DFT results

Within r2SCAN meta-GGA, Sc3SiN2 (P63/mmc) is found to have a bulk modulus K of 153 GPa.
Within r2SCAN meta-GGA, Ti2ReIn (Fm-3m, no. 225) is found to have a bulk modulus K of 173 GPa.
Nb5Sb4 (I4/m, no. 87) was studied in r2SCAN+rVV10, where its bulk modulus K equals 106 GPa.
Within r2SCAN+U, Co2Te3O8 (C2/c, no. 15) is found to have a bulk modulus K of 53 GPa. As measured, Co2Te3O8 (C2/c) has a bulk modulus of 40 GPa (powder, synchrotron X-ray diffraction in neon).
Within DFT (PBEsol), MgNbFe4 (F-43m, no. 216) is found to have a bulk modulus K of 187 GPa.
Within r2SCAN meta-GGA, ordered LiBr0.2Cl0.8 (R-3m, no. 166) is found to have a bulk modulus K of 33 GPa.
Li8Au (I4/mmm, no. 139) was studied in DFT (PBEsol), where its bulk modulus K equals 20 GPa.
Within r2SCAN meta-GGA, ordered Hf0.75Zr0.25O2 (P-1, no. 2) is found to have a bulk modulus K of 202 GPa.
Within r2SCAN+rVV10, Hg2ZnTe2S (Cmc2_1, no. 36) is found to have a bulk modulus K of 52 GPa.
Within r2SCAN meta-GGA, Sr6Al7O16 (I-43d, no. 220) is found to have a bulk modulus K of 100 GPa.
Within r2SCAN+rVV10, Y3P2Se (P-3m1) is found to have a bulk modulus K of 89 GPa.
Li3GdSb2 (P-3m1) was studied in r2SCAN meta-GGA, where its bulk modulus K equals 46 GPa.
Within r2SCAN meta-GGA, Cu2Au6Ga (P42/mnm) is found to have a bulk modulus K of 150 GPa.
Within r2SCAN+rVV10, CaLa2Se4 (I-42d) is found to have a bulk modulus K of 62 GPa.
LaPO4 (P2_1/c, no. 14) was studied in r2SCAN meta-GGA, where its bulk modulus K equals 116 GPa. Experimentally, it has a bulk modulus of 125 GPa (single crystal, high-pressure single-crystal X-ray diffraction).
Within r2SCAN+rVV10, Ag15AuSn8Te16Se8 (P1, no. 1) is found to have a bulk modulus K of 44 GPa.
Ta24W7Fe (Fmmm, no. 69) was studied in r2SCAN meta-GGA, where its bulk modulus K equals 220 GPa.
SrNiSi3 (I4mm, no. 107) was studied in r2SCAN meta-GGA, where its bulk modulus K equals 97 GPa.
Within r2SCAN meta-GGA, Ag2Al3 (Immm, no. 71) is found to have a bulk modulus K of 100 GPa.
Within r2SCAN meta-GGA, Sc4Ni2In5 (Pbam, no. 55) is found to have a bulk modulus K of 83 GPa.
Within r2SCAN+rVV10, AlTaO4 (C2/m) is found to have a bulk modulus K of 205 GPa.
CaAg6Si2 (P4/mmm, no. 123) was studied in r2SCAN meta-GGA, where its bulk modulus K equals 90 GPa.
Mo4Cr (I4/m, no. 87) was studied in r2SCAN meta-GGA, where its bulk modulus K equals 225 GPa.
MnCoAl2 (I4/mmm, no. 139) was studied in r2SCAN meta-GGA, where its bulk modulus K equals 140 GPa.
ScCo4Zn8 (I4/mmm, no. 139) was studied in r2SCAN meta-GGA, where its bulk modulus K equals 116 GPa.
Within r2SCAN+rVV10, ordered CdTe0.2Se0.8 (R3m, no. 160) is found to have a bulk modulus K of 51 GPa.
Bi2O2Te (I4/mmm, no. 139) was studied in DFT (PBEsol), where its bulk modulus K equals 81 GPa.
Be (P6_3/mmc, no. 194) was studied in r2SCAN meta-GGA, where its bulk modulus K equals 125 GPa. In experiments on Be (P63/mmc), the bulk modulus is 115 GPa (polycrystal, grade I-701-H).
Zr5P2Te4 (R-3m, no. 166) was studied in r2SCAN+rVV10, where its bulk modulus K equals 62 GPa.
La3TmCu28O48 (Fm-3, no. 202) was studied in r2SCAN+U, where its bulk modulus K equals 201 GPa.
Within r2SCAN meta-GGA, PbLaCuS3 (Pnma, no. 62) is found to have a bulk modulus K of 64 GPa.
Within r2SCAN meta-GGA, Ir7Pt (Fm-3m, no. 225) is found to have a bulk modulus K of 365 GPa.